Calculated properties

compound  space group  case  experiment  functional  remark  calculated band gap [eV]
GaN  -  (110)-oriented film, thickness ~10 Å, In replacing the outermost Ga atoms  -  PBEsol  -  0.2
CuPt-ordered InGaP2  R3m  (11-20) surface, 6.1 Å film  bulk InGaP2 (CuPt-ordered, R3m): band gap 1.8 eV (298 K, spontaneously ordered sample, approximate value)  PBE0@PBE  -  1.9
ScLaBiFeO6  R3  -  -  HSE06  not the ground state  3.4
TiNbO4  I-4m2  (100) face, 3.9 Å slab  -  PBE  -  0.0
CdSiBi2  I-42d  -  -  r2SCAN  -  0.0
In5P3As2  R3m  (11-20) face, 4.3 Å slab  In5P3As2 (alloy, F-43m): band gap 0.93 eV (film, 4 K, photoluminescence)  r2SCAN  -  2.0
TlAlBr4  C2/m  2D sheet, layer number N = 1  -  PBE0@PBE  -  4.2
AgCu2  P-3m1  (11-20) face, 4.0 Å slab  -  r2SCAN  -  0.0
zinc-blende CdTe  F-43m  (110) surface, 11.5 Å film  bulk CdTe (F-43m): band gap 1.45 eV (298 K)  HSE06@PBE  -  2.0
NiAl3  C2/m  (010) surface, 8.3 Å film  bulk NiAl3 (Pnma): band gap 0 eV (metallic, no gap)  PBEsol  -  0.0
TiNb2CN2  Imm2  (010) face, 6.5 Å slab  -  optB88-vdW  -  0.0
zinc-blende CdSe  -  (110) face, 8.8 Å slab  bulk CdSe (zincblende, F-43m): band gap 1.7 eV (300 K)  LAK  -  1.9